| Crystal | Space group | Case | Theory | Remark | Result | observed |
|---|---|---|---|---|---|---|
| HfGe | Cmcm | - | DFT-HSE06 | - | mean atomic volume 18.2 Å^3/atom | - |
| Pt3Pd6Tl2Cd | C2/m | - | DFT-r2SCAN | - | average distance from Cd to its 12 nearest neighbors 2.850 Å; average distance from Tl to its 12 nearest neighbors 2.856 Å | - |
| Au2CuSbSe4 | I-42m | - | DFT-HSE06 | - | mean atomic volume 25.6 Å^3/atom | - |
| Fe2NiPb | F-43m | - | PET-OMat-S (machine-learned potential) | - | bulk modulus B 121 GPa | - |
| germanium diselenide | I4_1/amd | - | DFT-HSE06 | - | calculated VBM–CBM gap 0.00 eV | GeSe2 (P21/c): band gap 2.74 eV (at an unstated temperature) |
| W2Mo2Al3Pt | Cmm2 | - | DFT-r2SCAN | - | formation energy from the elements -0.17 eV/atom | - |
| MnGaGe | P4/nmm | -3.6% biaxial strain in the (100) plane | DFT-r2SCAN | - | cell length c 5.683 Å; density 7.267 g/cm^3; average nearest-neighbor distance 2.446 Å; shortest Ga–neighbor distance in the first coordination shell 2.416 Å; maximum distance from Ga to its first-shell neighbors 2.820 Å; out-of-plane strain ε_⊥ for the (100) orientation 2.168 % | unstrained MnGaGe (Cu2Sb type, P4/nmm): a = 3.963, c = 5.895 Å |
| SrZn2Si2N | Fmmm | - | DFT-r2SCAN | - | electronic density of states near the Fermi level (within about 0.4 eV) 0.190 states/eV per atom; highest Gamma-point phonon wavenumber of the calculated cell 1036 cm^-1 | - |
| GaAl5P6 | C222 | - | DFT-r2SCAN | - | polycrystalline transverse sound velocity 4.481 km s⁻¹; θ_D from the mean sound velocity 541.9 K | - |
| CaLa3Pd2Zn4 | C2 | - | SG4 | - | electronic density of states near the Fermi level (within about 0.4 eV) 0.653 states/eV per atom; Ca2PdZn2–La2PdZn2 mixing energy (Immm endmembers as reference) 6.727 meV per atom | - |
| TlNbOBr4 | C2 | at 1 GPa | r2SCAN+rVV10 | - | maximum distance from Nb to its first-shell neighbors 1.772 Å; volume change -4.161 % | - |
| LaScNi4In2 | P-6m2 | - | PET-OMat-S (machine-learned potential) | - | bulk modulus B 89 GPa | - |
| YPd2Ga | Fm-3m | - | BLYP | - | electronic density of states near the Fermi level (within about 0.2 eV) 0.542 states/eV per atom; mean magnitude of the group velocity on the Fermi surface 6.440 10⁵ m/s | - |
| AgCu2AsS4 | Pmn2_1 | - | DFT-r2SCAN | - | lowest zone-center optical phonon frequency (negative if imaginary) 39.86 cm^-1 | - |
| MgCdZn2O4 | Cmmm | - | N12 | - | lowest zone-center optical phonon frequency (negative if imaginary) -51.43 cm^-1; average ε_∞ 4.769; mean long-wavelength refractive index 2.184 | - |
| FeNi4 | Immm | - | DFT-r2SCAN | - | formation energy from the elements -0.05 eV/atom | - |
| ordered PbS0.25Se0.5Te0.25 | P2/m | -0.8% biaxial strain in the (001) plane | DFT-r2SCAN | - | E_strain 0.893 meV per atom; average of the two in-plane principal stresses (tension taken as positive) -0.591 GPa | - |
| K3Bi3Te2SSe3 | Cm | - | DFT-r2SCAN | - | mean atomic volume 32.2 Å^3/atom | - |
| ordered Sn0.25Ge0.75S0.75Te0.25 | Pm | - | HSEsol | - | calculated VBM–CBM gap 0.68 eV | - |
| CuYGeS4 | I-4 | - | DFT-r2SCAN | doubtful: it relaxed to a cell whose proportions differ from the given one's by over 8% | total (electronic + ionic) dielectric constant 13.7 | - |
| Hf3NbC2N2 | P4mm | - | MACE-MPA-0 (machine-learned potential) | - | lowest zone-center optical phonon frequency (negative if imaginary) 86.69 cm^-1 | - |
| In2Bi2S5 | P-3m1 | on the lattice of In2Bi2Se5 | vdW-DF-C09 | - | electronic density of states near the Fermi level (within about 0.2 eV) 0.265 states/eV per atom | - |
| TiSi2-type titanium digermanide | - | +2% biaxial strain in the (100) plane, other dimensions held | DFT-HSE06 | - | electronic density of states near the Fermi level (within about 0.2 eV) 0.296 states/eV per atom; E_strain 12.95 meV per atom; average of the two in-plane principal stresses (tension taken as positive) 6.175 GPa | - |
| AsCl2Br | P1 | - | DFT (LDA) | - | formation energy from the elements -0.80 eV/atom | - |
| NdFe2Si2 | I4/mmm | - | TM | - | electronic density of states near the Fermi level (within about 0.2 eV) 0.770 states/eV per atom; DOS spin polarization near E_F 19.95 %; maximum local spin moment 2.847 μ_B | - |
| BaZrSb2O8 | P-3m1 | - | DFT-PBEsol | - | electron band mass 0.47 m₀ | - |
| Al2WO6 | P-31m | - | DFT-r2SCAN | doubtful | direction-averaged lattice contribution to the thermal conductivity at 300 K 22.93 W/mK; lattice contribution to the thermal conductivity normal to the c axis at 300 K 21.39 W/mK; orientation-averaged phonon thermal conductivity at 300 K for isotopically pure material 23.17 W/mK | - |
| YAgNi | Imma | - | DFT-HSE06 | doubtful: it relaxed to a cell whose proportions differ from the given one's by over 8% | lowest zone-center optical phonon frequency (negative if imaginary) -69.23 cm^-1 | - |
| calcium thioaluminate | R-3m | - | vdW-DF3-opt2 | - | mean atomic volume 22.2 Å^3/atom | - |
| K5AuSb2 | R-3m | - | DFT-r2SCAN | - | mean atomic volume 36.8 Å^3/atom | - |
| ordered AgBr0.25Cl0.75 | Amm2 | - | DFT-PBEsol | - | density 4.659 g/cm^3; average nearest-neighbor distance 2.536 Å; lattice constant a 4.307 Å; unit-cell parameter b 9.933 Å; cell length c 10.29 Å; average distance from Cl to its 4 nearest neighbors 2.561 Å | - |
| PdCu5 | Cmmm | - | DFT-PBEsol | - | calculated VBM–CBM gap 0.00 eV | - |